* Y3NbO7 [Cmcm]: PBEsol harmonic mean of the directional hole effective masses 2.067 mₑ
* AlB2-type niobium diboride(11-20) surface [P6/mmm, #191], film 10.8 angstroms in thickness: WC (remark: doubtful: it includes the strain energy of another functional's geometry) surface formation energy 2.99 J/m²
* anti-CdI2-type silver subfluoride: PBEsol volume 14.3 Å³/atom; vs experiment: volume = 14.56 Å³/atom (diffraction)
* Ge2STe [Pm, #6]: PBE (remark: doubtful: the k-points may have missed a band edge, or a crossing of bands) calculated energy gap between occupied and unoccupied states 0.103 eV
* Bi2Te3 [R-3m]: r2SCAN+D3(BJ) calculated band gap Eg 0.45 eV; vs experiment: band gap = 0.13 eV (tetradymite-type, 300 K)
* titanium trisulfide [P2_1/m, #11], nanosheet, 2L: LDA valence band maximum below the vacuum level 5.53 eV
* thallium indium iodide TlInI2, nanosheet: PBE formation energy -0.64 eV atom⁻¹
* Na4MgTe2Cl2 [I4/mmm], (100) surface, 8.8 Å film: r2SCAN electron affinity χ 2.56 eV
* tantalum molybdenum nitride TaMoN2 [P6_3/mmc, #194]: PBE near-Fermi-level density of states (DOS, window half-width ≈ 0.4 eV) 0.287 states/eV per atom
* intermetallic PtAgCuZn, film with its surfaces parallel to the (110) planes, ~9 Å thick, indexed on the ordered crystal's axes: r2SCAN calculated band gap Eg 0.00 eV
* ilmenite-type nickel(II) titanate, Fe substitutional on Ni, doped with 25% iron: PBEsol (remark: not the ground state; doubtful) M_tot per cell 6 μB, max. atomic spin moment ms 3.447 μB
* zirconium monobromide [R-3m, #166]: PBE+D3(BJ) (remark: doubtful) near-Fermi-level density of states (DOS, window half-width ≈ 0.2 eV) 0.200 states/eV per atom
* c-sodium thiophosphate(001) surface, film 6.9 angstroms in thickness: PBEsol mean distance to the closest neighbouring atom 2.336 Å, slab thickness d between the centres of the outermost atoms 6.133 Å, minimum distance between any two atoms 2.046 Å
* Ba4GeBr4 [P-43m, #215], S substitutional on Br (site 2 of 2), doped with 12.5% sulfur: PBEsol a 7.414 Å, avg. dopant–NN distance (4 neighbors) 2.974 Å, atomic volume change ΔΩ/Ω0 -0.651 %
* ZnHgSeTe [P3m1, #156], Br substitutional on Te, site fraction 1/9: SevenNet-0 (machine-learned potential) ΔE_sub -0.81 eV
* PbSn4S3Te2 [R3m, #160]: PBE formation energy -0.38 eV atom⁻¹